Calculated properties

formula & symmetry & system & method & result & experiment \\
\hline
niobium triselenide (NbSe$_{3}$) & P2$_{1}$/m & - & r2SCANh, Reuss's bound, as under hydrostatic pressure & compression modulus 24 GPa & - \\
rock-salt CaSe & Fm-3m & - & revTPSS & C33 114 GPa; C44 27.5 GPa; C66 27.5 GPa & - \\
hcp technetium & - & - & B3LYP & lattice constant a 2.763 Å; lattice parameter c 4.384 Å & a = 2.74, c = 4.398 Å (hcp, 298 K) \\
AlB2-type HfB2 & P6/mmm & on the r2SCAN structure & RPA & ΔH$_{f}$ -1.03 eV per atom & formation enthalpy = -335.98 kJ/mol, or -1.1607 eV/atom (AlB2 type, 298 K) \\
Co3Al2Si3O12 & Ia-3d & - & r2SCANh & calculated E$_{gap}$ 4.10 eV & - \\
alpha-MnAs & P63/mmc & - & SCAN & net spin moment 1.79 Bohr magnetons per atom & saturation moment per atom = 1.7 μB (NiAs type, 0 K) \\
copper zinc germanium selenide (Cu$_{2}$ZnGeSe$_{4}$) & I$\bar{4}$ & - & B3LYP & lattice constant a 5.743 Å; lattice parameter c 11.316 Å & a = 5.61 Å (X-ray diffraction) \\
ZrSe3 & P21/m & on the r2SCAN+rVV10 structure & r2SCAN0 & calculated E$_{gap}$ 1.87 eV & band gap = 1.1 eV (single crystal, 295 K, optical absorption) \\
elpasolite cesium silver bismuth bromide & - & - & revPBE & volume 40.3 Å³/atom & - \\
orthorhombic yttrium orthoferrite & Pnma & - & B3LYP & calculated direct band gap 3.54 eV & band gap = 2.58 eV \\
chalcopyrite copper aluminum disulfide & I$\bar{4}$2d & - & AM05 & calculated E$_{gap}$ 1.81 eV & band gap = 3.58 eV (single crystal, A exciton series limit, low temperature, exciton reflectivity) \\
alpha-arsenic telluride & C2/m & - & MS2 & lattice constant a 14.425 Å; lattice parameter b 4.005 Å; lattice parameter c 9.765 Å; unit cell parameter beta 95.36 ° & a = 14.4 Å (300 K, on the paper's own axes) \\
rock-salt lanthanum antimonide & Fm$\bar{3}$m & - & optB86b-vdW & ΔH$_{f}$ -1.29 eV per atom & formation enthalpy = -70.8 kcal/mol (NaCl type) \\
Sn$_{3}$MgCs$_{2}$Se$_{8}$ & P2$_{1}$2$_{1}$2$_{1}$ & - & r2SCANh & calculated E$_{gap}$ 2.40 eV & band gap = 1.92 eV (orthorhombic) \\
thorium(IV) nitride (Th$_{3}$N$_{4}$) & R$\bar{3}$m & - & DFT (r2SCAN) & lattice constant a 3.874 Å; lattice parameter c 27.468 Å & a = 3.87, c = 27.39 Å (hexagonal) \\
wurtzite CdS & P63mc & - & revTPSS & compression modulus 55 GPa & bulk modulus = 59 GPa (hexagonal, 293 K, polycrystal average from single-crystal data) \\
rock-salt RbH & Fm-3m & - & vdW-DF2 & ΔH$_{f}$ -0.32 eV per atom & formation enthalpy = -55 kJ/mol (rock salt, 298 K) \\
Ce2O3 & P-3m1 & - & revPBE+D3 & volume 15.1 Å³/atom & Ce2O3 (P321): volume = 15.80 Å³/atom (diffraction) \\
orthorhombic lithium gallium selenide & - & - & DFT (PBE) & ΔH$_{f}$ -0.91 eV per atom & - \\
rubidium tetrachloroaurate (RbAuCl$_{4}$) & C2/c & - & HSE06, corrected for spin-orbit coupling & calculated E$_{gap}$ 3.35 eV & optical gap = 2.37 eV (layered ABX4 type, monoclinic, powder absorption spectroscopy) \\
rock-salt calcium oxide & Fm$\bar{3}$m & - & DFT (r2SCAN) & lattice constant a 4.795 Å & a = 4.81 Å (cubic, powder, 298 K, X-ray diffraction) \\
NaLuS2 & R-3m & - & optB88-vdW & ΔH$_{f}$ -1.99 eV per atom & - \\
zinc-blende gallium arsenide & F$\bar{4}$3m & - & hybrid DFT (HSE06) & volume 22.9 Å³/atom & volume = 22.59 Å³/atom (diffraction) \\
monoclinic nickel diphosphide & - & - & DFT (PBE) & calculated direct band gap 0.39 eV & band gap = 0.5 eV (monoclinic, polycrystal, thermal gap extrapolated to 0 K, resistivity vs temperature) \\